Simulation summary

Calculations on HgZnSeS [Cc] (-2.4% uniaxial strain along [010]) with r2SCAN meta-GGA yield a V/N of 23.9 Å³/atom. Experimentally, TiSe2 (P-3m1) has a volume of 21.60 Å³/atom (diffraction). With DFT (PBEsol), we obtain for TiSe2 [I41/amd] a V/N of 21.3 Å³/atom.